Simulation summary

* PbTiO3/NaSbO3 on NaTa0.5Sb0.5O3(001): a dielectric-dependent hybrid with spin–orbit coupling (remark: this method failed a lab check: barrier for electrons) conduction band step from the first layer to the second layer -0.853 eV
* monoclinic PbTi3O7(001) covered by trigonal SnS2(0001): r²SCAN+rVV10 work of separation 0.475 J/m^2, shortest nearest-neighbour distance across the interface 2.72 Å, interfacial dipole shift -0.661 eV
* cubic ZrO2(111) grown on rhombohedral NaRhO2(0001): r²SCAN+rVV10 with HSE06 band edges valence band step from the substrate to the film -3.46 eV, conduction band step from the substrate to the film -1.71 eV
* Fm-3m Rh(100) on Fm-3m Cu(100): r²SCAN+rVV10 work of separation 3.95 J/m^2, shortest nearest-neighbour distance across the interface 2.38 Å, work function difference (film minus the substrate) 0.621 eV
* rhombohedral CdCN2(11-20) covered by hexagonal BeO(11-20): r²SCAN+rVV10 work of separation 0.673 J/m^2, shortest nearest-neighbour distance across the interface 1.82 Å, interfacial dipole shift 0.471 eV
* V5B6 (Amm2): r²SCAN magnetization M 0.00 μB per atom
* tetragonal CuAlS2(101) covered by body-centered cubic Mo(110): r²SCAN+rVV10 (remark: this method failed a lab check: work of separation) work of separation 2.13 J/m^2
* In0.5625Ga0.4375As0.0625Sb0.9375/In0.3125Al0.375Ga0.3125Sb on In0.125Al0.875Sb(001): HSE06 with spin–orbit coupling conduction band step from the first layer to the second layer 0.487 eV, valence band step from the second layer to the first layer 0.195 eV, calculated band gap E_g of the first layer 0.190 eV, calculated band gap E_g of the second layer 0.872 eV
* orthorhombic AlTaO4(010) grown on cubic GaN(110): r²SCAN+rVV10 with HSE06 band edges valence band step from the substrate to the film -1.68 eV, conduction band step from the substrate to the film 0.298 eV
* In0.6875Ga0.3125As0.8125P0.1875/In0.625Al0.375As0.1875P0.8125 heterostructure on a (001) InP substrate: HSE06 with spin–orbit coupling conduction band step from the first layer to the second layer 0.737 eV, valence band step from the second layer to the first layer 0.390 eV, calculated band gap E_g of the first layer 0.660 eV, calculated band gap E_g of the second layer 1.79 eV
* R-3m PtCoO2(0001) on Pm-3n Nb3Au(111): r²SCAN+rVV10 work of separation 6.16 J/m^2, shortest nearest-neighbour distance across the interface 2.52 Å, work function difference (film minus the substrate) 1.40 eV
* P63/mmc PtSn(10-10) on 4H SiC(11-20): r²SCAN+rVV10 with HSE06 band edges (remark: this method failed a lab check: a barrier's change between two metals on one substrate) electron injection barrier 1.71 eV, hole injection barrier 1.43 eV
* WSSe/PdS2 van der Waals heterostructure: HSE06 with r²SCAN's spin-orbit shift calculated band gap E_g of the bottom layer 2.21 eV, calculated band gap E_g of the top layer 1.90 eV
* N (P42/mnm): HSE06 calculated smallest direct gap 9.34 eV [expt.: N2 (Pa-3): optical gap = 8.5 eV (film, 6 K, VUV absorption)]
* monoclinic MgGeO3(110) grown on rhombohedral InGaZnO4(11-20): r²SCAN+rVV10 with HSE06 band edges valence band step from the substrate to the film -0.722 eV, conduction band step from the substrate to the film 0.877 eV
* In0.4375Ga0.5625As0.9375Sb0.0625/In0.25Al0.75As0.5Sb0.5 heterostructure on a (001) InP substrate: HSE06 with spin–orbit coupling conduction band step from the first layer to the second layer 0.962 eV, valence band step from the second layer to the first layer -0.0567 eV, calculated band gap E_g of the first layer 0.539 eV, calculated band gap E_g of the second layer 1.44 eV
* AgNbO3/SrSnO3 heterostructure on a (001) PrScO3 substrate: a dielectric-dependent hybrid with spin–orbit coupling (remark: this method failed a lab check: barrier for electrons) conduction band step from the first layer to the second layer 0.721 eV
* cubic SrO(100) covered by cubic RbI(100): r²SCAN+rVV10 work of separation 0.267 J/m^2, shortest nearest-neighbour distance across the interface 3.30 Å, interfacial dipole shift 0.133 eV
* tetragonal LaOBr(001) grown on rhombohedral GeTe(11-20): r²SCAN+rVV10 with HSE06 band edges valence band step from the substrate to the film -2.89 eV, conduction band step from the substrate to the film 1.43 eV
* cubic LuMg(100)/cubic CaSe(100) contact: r²SCAN+rVV10 with HSE06 band edges (remark: this method failed a lab check: a barrier's change between two metals on one substrate) electron injection barrier 0.106 eV, hole injection barrier 2.74 eV
* Ge/Ge1−xSnx (x = 0.125) heterostructure on a (001) Si0.25Ge0.75 substrate: HSE06 with spin–orbit coupling conduction band step from the first layer to the second layer -0.106 eV, valence band step from the second layer to the first layer -0.259 eV, calculated band gap E_g of the first layer 0.704 eV
* P4/mmm MnIr(112) on F-43m GaP(110): r²SCAN+rVV10 (remark: this method failed a lab check: work of separation) work of separation 2.54 J/m^2
* Fm-3m HfN(100) on Fm-3m Co(111), fit 2: r²SCAN+rVV10 work of separation 3.58 J/m^2, shortest nearest-neighbour distance across the interface 2.63 Å, work function difference (film minus the substrate) -2.68 eV
* cubic TaIr3(100) covered by Cu3Au-type HfIr3(100), fit 3: r²SCAN+rVV10 work of separation 8.20 J/m^2, shortest nearest-neighbour distance across the interface 2.70 Å, work function difference (film minus the substrate) 0.0878 eV